Simulation summary

Compound  Space group  System  Functional  Remark  Result  lab value
rhombohedral Ba$_{2}$PdS  R$\bar{3}$m  -  HSE06  -  bulk modulus 35 GPa  -
monoclinic KOsOCl$_{4}$  C2/m  under uniaxial strain of +1.6% in the [010] direction  r2SCAN+D3(BJ)  -  density of states within about 0.2 eV of the Fermi level 0.522 states/eV per atom; spin polarisation near the Fermi level -66.04 %; uniaxial stress, positive in tension 3.417 GPa  -
orthorhombic Ti$_{3}$Pd$_{2}$PtGe$_{2}$Si  Amm2  under uniaxial strain of +1% in the [001] direction  PBEsol  -  volume 15.0 Å³/atom  -
tetragonal U$_{2}$RuGa$_{8}$  P4/mmm  under uniaxial strain of +0.8% in the [001] direction  HSE06  not the ground state  density of states within about 0.4 eV of the Fermi level 0.316 states/eV per atom; spin polarisation near the Fermi level -3.15 %  -
orthorhombic CaCu$_{2}$Sn$_{2}$  Cmcm  -  r2SCAN-L  -  energy of formation -0.27 eV/atom  -
trigonal Ca$_{2}$PdAu$_{3}$In$_{2}$  P3m1  +2% equibiaxial strain in (0001), other strain components zero  PBEsol  -  density of states within about 0.2 eV of the Fermi level 0.476 states/eV per atom; energy relative to the unstrained cell 10.38 meV/atom; mean in-plane stress, positive in tension 3.706 GPa  -
tetragonal SrCaCoMoO$_{6}$  I$\bar{4}$  -  HSE06  -  largest spin moment on one atom 2.698 μB  -
Cd3Zn5S6Se2  P3m1  -  PBEsol  -  mean electron mass 0.13 m_e  -
orthorhombic MnAlGe (manganese aluminum germanide)  Pmmn  magnetic moments in a 90° spiral  HSE06  -  net moment 0.00 μB/atom  MnAlGe (Cu2Sb type, P4/nmm): saturation moment per atom = 0.567 μB
InNiSb  F-43m  -  HSE06  -  energy of formation -0.25 eV/atom  -
Au4MnSe4  I-42m  on the lattice of Au4MnTe4  PBEsol+DMFT  -  largest lasting moment of a d shell in the paramagnet 4.181 μB; largest instantaneous moment of a d shell 4.257 μB  -
rhombohedral BaB$_{2}$O$_{4}$ (barium metaborate)  R3c  under uniaxial strain of +2% in the [0001] direction  PBEsol  -  static permittivity 8.4  unstrained BaB2O4 (β, R3c): static permittivity = 6.7 (single crystal, in the basal plane, unclamped)
tetragonal NbAl$_{8}$  I4/mmm  -  HISS+SOC  -  volume 16.1 Å³/atom  -
monoclinic C$_{4}$H$_{7}$I$_{2}$NS$_{2}$  Cc  at a pressure of 5 GPa  rVV10  without LO-TO splitting  top optical phonon 3151 cm-1  -
PrAuO3  R-3c  -  r²SCAN  -  density of states within about 0.2 eV of the Fermi level 1.173 states/eV per atom; spin polarisation near the Fermi level 84.28 %; largest spin moment on one atom 1.851 μB  -
tetragonal Ta$_{8}$N  P4$_{2}$/mnm  -  PBEsol  -  energy of formation -0.33 eV/atom  -
tetragonal ZrS (zirconium monosulfide)  P4/nmm  biaxial ε$_{∥}$ = +3%, (110) plane  GFN1-xTB (tight binding)  -  density of states within about 0.2 eV of the Fermi level 3.898 states/eV per atom; mean Fermi velocity 0.739 10⁵ m/s; mean in-plane stress, positive in tension 2.097 GPa  -
tetragonal SnPb$_{9}$Si$_{2}$  P$\bar{4}$m2  -  PET-OMAD-S (machine-learned potential)  -  bulk modulus 34 GPa  -
tetragonal TaCuGa$_{2}$  P4/mmm  -  PBEsol  -  lowest optical phonon at the zone centre (negative if imaginary) 115.1 cm⁻¹  -
rhombohedral CdSn$_{3}$Se$_{4}$  R$\bar{3}$m  12% unlike-species pairs, R3m ordering  r²SCAN  -  calculated band gap 0.00 eV  -
orthorhombic TaZr$_{2}$TiN$_{2}$  Amm2  -  PET-OMat-S (machine-learned potential)  without LO-TO splitting  top optical phonon 558 cm-1  -
orthorhombic NbRh  Pmma  -  PBEsol  -  volume 15.4 Å³/atom  volume = 15.25 Å³/atom (diffraction)
orthorhombic zinc silicon nitride  Pna2$_{1}$  [100], [010] shear strain component = +1.8%  DD-RSH-CAM  -  calculated smallest direct gap 5.858 eV; median energy of the optical transitions 11.40 eV  -
monoclinic PtV$_{2}$Se$_{6}$  C2/m  AFM stacking of FM (010) layers  r2SCAN+D3(BJ)  -  volume 20.5 Å³/atom  -